Ba2PrNbO6 (P21/c): theory against experiment

Volume: calculated: r²SCANh 15.96 Å³/atom; DFT-r2SCAN 16.06 Å³/atom | lab: 15.77 Å³/atom (diffraction)